First-principles data

We ran HSE06@PBE on defect chalcopyrite CdGa2Se4 (I-4, tetragonal) (+0.75% (110) biaxial strain) and found that its calculated smallest direct gap is 2.204 eV. As measured, unstrained CdGa2Se4 (thiogallate, I-4) has a smallest direct gap of 2.32 eV (300 K, allowed transition, optical).
We ran GGA-PBEsol on SrClI (F-43m, cubic) and found that its mh* (harmonic average over directions) is 0.853 m_e.
We ran PET-OMat-S (machine-learned potential) on CsCl-type NiAl (uniaxial strain ∥ [001]: -1.6%) and found that its mean atomic volume is 12.0 Å^3/atom. Experiment gives unstrained NiAl (Pm-3m) a volume of 11.96 Å³/atom (diffraction).
We ran SevenNet-0 (machine-learned potential) on AgCu5Sn2 (Pm, monoclinic) (uniaxial strain ∥ [001]: +1.6%) and found that its mean atomic volume is 15.4 Å^3/atom.
We ran GGA-PBE on brookite TiO2 (+3% (100) biaxial strain) and found that its calculated energy gap is 2.54 eV. Experiment gives unstrained TiO2 (brookite, Pbca) a band gap of 3.0 eV.
We ran GGA-PBEsol on ordered Ba0.5Ca0.5TiO3 (I-42m, tetragonal) and found that its frequency of the lowest Γ-point optical mode (negative values denote imaginary frequencies) is -114.3 cm-1.
When ordered Ta0.5Nb1.5Se3 (Pm, monoclinic) (+1% (001) biaxial strain) is calculated with PW91+SOC, the DOS near EF (about ±0.2 eV) is 0.435 states/eV per atom.
When Ti2YScO6 (P3m1, trigonal) is calculated with SevenNet-l3i5 (machine-learned potential) (remark: without LO-TO splitting), the highest-frequency Γ mode without LO–TO splitting is 525 cm-1.